{"formula": "c-BN", "case": "-3% uniaxial strain along [111]", "xc": "PBEsol", "lowest Γ-point phonon frequency excluding acoustic modes (imaginary reported as negative) [cm⁻¹]": 1056}
{"formula": "HgO", "sg": "#216", "experiment": "HgO (Pnma): bulk modulus = 44 GPa", "xc": "MACE-MPA-0 (machine-learned potential)", "bulk modulus B [GPa]": 82}
{"formula": "Ru2GeSi", "sg": "#31", "case": "-1% biaxial strain in the (001) plane", "xc": "PBEsol", "lattice parameter a [angstrom]": 2.945, "cell length b [angstrom]": 5.802, "c-axis lattice parameter [angstrom]": 6.425, "density [g/cm³]": 9.162, "mean nearest-neighbor separation [angstrom]": 2.443, "shortest Ru–neighbor distance in the first coordination shell [angstrom]": 2.424}
{"formula": "InGaBN3", "sg": "#8", "xc": "HSE06@PBE", "computed E_gap [eV]": 2.28}
{"formula": "MoReS4", "case": "sheet, +1.5% biaxial strain in its plane", "xc": "LDA", "work function Φ [eV]": 4.67}
{"formula": "LaBiRu2O6", "sg": "#155", "case": "at 7.5 GPa", "xc": "revPBE", "computed E_gap [eV]": 0.00}
{"formula": "Sc2InN3", "sg": "#164", "xc": "PET-OMat-S (machine-learned potential)", "heat of formation [eV/atom]": -1.20}
{"formula": "ZrNb3Si4", "sg": "Pm", "case": "at 2 GPa", "xc": "LDA", "average DOS within approximately ±0.2 eV of the Fermi level [states/eV per atom]": 0.507}
{"formula": "InGaAs2", "sg": "#156", "case": "+1.5% biaxial strain in the (11-20) plane, other dimensions held", "xc": "PET-OMat-S+D3(BJ) (machine-learned potential)", "lowest Γ-point phonon frequency excluding acoustic modes (imaginary reported as negative) [cm⁻¹]": 43.15}
{"formula": "SnGe3O8", "sg": "#65", "case": "+2.4% uniaxial strain along [010]", "xc": "PBE+D3", "orientationally averaged effective hole mass (harmonic average) [mₑ]": 1.418}
{"formula": "NaGa4", "sg": "#139", "case": "-1.2% biaxial strain in the (001) plane", "experiment": "unstrained NaGa4 (I4/mmm): volume = 20.17 Å³/atom (diffraction)", "xc": "r2SCAN", "volume per atom [A^3/atom]": 19.1}
{"formula": "InGaAl4N6", "sg": "Cm", "case": "-2.25% uniaxial strain along [100], other dimensions held", "xc": "PBEsol", "energy relative to the unstrained structure [meV per atom]": 6.210, "axial stress under uniaxial loading (tensile positive) [GPa]": -7.640}
{"formula": "Hf2InC MAX phase", "sg": "P63/mmc", "xc": "PET-OMAD-S (machine-learned potential)", "heat of formation [eV/atom]": -0.77}
{"formula": "Bi2VO5", "sg": "Cmc21", "xc": "r2SCAN", "net magnetic moment μ [Bohr magnetons per atom]": 0.00}
{"formula": "Ba2ZrPbO6", "sg": "#225", "case": "at 5 GPa", "xc": "PBE", "remark": "doubtful", "static dielectric constant κ": 42.2}
{"formula": "Cd2MgSSe2", "sg": "#119", "xc": "r2SCAN", "orientationally averaged effective hole mass (harmonic average) [mₑ]": 0.393, "G_VRH [GPa]": 16.56, "polycrystalline Young's modulus (Hill) [GPa]": 45.04, "C11 [GPa]": 81.82, "C12 [GPa]": 32.20}